According to B1WC, Mn1 S2 Zn1 [P-4m2, No. 115] (lattice fixed to that of MnZnSe2) has a largest spin moment on one atom of 4.274 μB. According to r2SCAN meta-GGA, RbBaSb [P4/nmm] has a computed smallest direct gap of 1.374 eV. According to MS2, Mo4 Nb2 Ru1 [R3m, No. 160] has a density of states within about 0.2 eV of the Fermi level of 0.697 states/eV per atom. At the HSE06 hybrid DFT level, La1 Pd1 Si1 [P-6m2, No. 187] (ε_[1-100] = +1.2%, uniaxial) shows a computed band gap of 0.00 eV. At the GGA-PBEsol level, As1 Cu3 Se4 [P-43m, No. 215] shows a volume of 21.1 Å³/atom. At the r2SCAN meta-GGA level, Pb5 S1 Se2 Te2 [R-3m, No. 166] shows an energy of formation of -0.60 eV/atom. At the optB88-vdW level, silver cadmium iodide [P-42m, No. 111] shows an elastic Debye temperature of 98.67 K. At the HSE06 hybrid DFT level, As2 Mn1 Rh1 Sr1 [F222, No. 22] (remark: doubtful: it relaxed to a cell whose proportions differ from the given one's by over 8%) shows a volume of 20.1 Å³/atom. According to MACE-MPA-0 (machine-learned potential), AlPbO3 [P-31m] has an elastic constant C44 of 3.85 GPa and a Poisson's ratio (Hill average) of 0.235. At the HSE06 hybrid DFT level, beta-germanium telluride (remark: doubtful) shows a computed band gap of 0.46 eV. In the lab, GeTe (amorphous) shows an optical gap of 0.7 eV (amorphous). According to AM05, TiAu2 [I4/mmm] (+2.4% biaxial strain in the (100) plane) has a density of states within about 0.2 eV of the Fermi level of 0.696 states/eV per atom, a mean Fermi velocity of 2.195 10⁵ m/s, a spin polarisation near the Fermi level of 16.02 % and a largest spin moment on one atom of 0.259 μB. According to rVV10+SOC, MnFeS2 [P-4m2] has a density of states within about 0.2 eV of the Fermi level of 1.160 states/eV per atom, a largest spin moment on one atom of 0.978 μB and a largest orbital moment on one atom, in size of 0.025 μB. According to r2SCAN meta-GGA, Nb2W [I4/mmm] has a volume of 17.2 Å³/atom. At the r2SCAN+D3(BJ) level, Al2 Mg1 Se4 [R-3m, No. 166] (remark: without LO-TO splitting) shows a top optical phonon of 483 cm-1. At the BLYP level, C4 Cr2 Mo1 Si1 [P3m1, No. 156] (lattice fixed to that of Ti2SiMoC4) shows a density of states within about 0.2 eV of the Fermi level of 0.517 states/eV per atom, a spin polarisation near the Fermi level of 57.18 % and a largest spin moment on one atom of 2.112 μB. According to LAK, Au2 In1 Pd1 [P4/mmm, No. 123] has a density of states within about 0.2 eV of the Fermi level of 0.403 states/eV per atom and a mean Fermi velocity of 7.581 10⁵ m/s. According to r2SCAN+D3(BJ)-ATM, magnesium orthosilicate [Fddd, No. 70] has a volume of 10.3 Å³/atom. As measured, Mg2SiO4 (Pnma) has a volume of 10.37 Å³/atom (295 K, diffraction). According to GGA-PBEsol, dolomite-type BaB2SnO6 (biaxially strained by -1.5% in the (0001) plane) has a static permittivity of 10.7. As measured, unstrained BaB2SnO6 (dolomite type, R-3) has a static permittivity of 8.5 (ceramic, at 1 MHz). At the GGA-PBEsol level, Mg1 Sn1 Te4 Zn2 [I-4, No. 82] shows a lowest optical phonon at the zone centre (negative if imaginary) of 29.82 cm⁻¹, a mean electronic relative permittivity of 9.804 and a long-wavelength refractive index (mean over directions) of 3.131. According to PET-OMAD-S (machine-learned potential), Mo2CoB2 [Immm] (-0.5% biaxial strain in the (001) plane) (remark: without LO-TO splitting) has a top optical phonon of 647 cm-1. According to HSE06 hybrid DFT, Br1 Ca1 Cl1 H4 O2 [Cm, No. 8] (lattice fixed to that of SrH4O2BrCl) has a computed band gap of 5.93 eV. According to r2SCAN meta-GGA, Br1 Na1 O2 Sr2 [R-3m, No. 166] has a lowest optical phonon at the zone centre (negative if imaginary) of 38.12 cm⁻¹, a mean electronic relative permittivity of 3.128, a long-wavelength refractive index (mean over directions) of 1.769 and a birefringence (extraordinary less ordinary index) of -0.069. At the WC level, In1 Pd2 Sn1 [P4/mmm, No. 123] (lattice fixed to that of Pd2InAl) (remark: doubtful) shows a mean Fermi velocity of 8.029 10⁵ m/s. According to GGA-PBEsol, Al3 As2 B1 N2 [Cm, No. 8] has an energy of formation of -0.55 eV/atom. According to MS2, Mn6 Nb2 Ta1 V3 [Cmmm, No. 65] has a computed band gap of 0.00 eV. At the r2SCAN+rVV10 level, PdNi2ZnCd2 [I4mm] shows an energy of formation of -0.15 eV/atom. According to r2SCAN+rVV10, Fe4GaZn [P-1] has a net moment of 1.61 μB/atom. At the SevenNet-0 (machine-learned potential) level, HfTi2Ru3Fe3Ge3 [Imm2] shows a volume of 13.7 Å³/atom. At the r2SCAN meta-GGA level, SnSi6C [P-42m] (-1.2% biaxial strain in the (001) plane) shows an energy relative to the unstrained cell of 3.243 meV/atom and a mean in-plane stress, positive in tension of -2.339 GPa. According to DFT-LDA, Al4 Cu1 Ir3 [P4/mmm, No. 123] has a density of states within about 0.2 eV of the Fermi level of 0.332 states/eV per atom. According to PET-OMAD-S (machine-learned potential), In1 Pd3 [Pm-3m, No. 221] has a bulk modulus of 157 GPa. At the DD-RSH-CAM level, ordered MgS0.2Se0.8 [Immm, No. 71] (under 4 GPa) shows a computed band gap of 3.18 eV.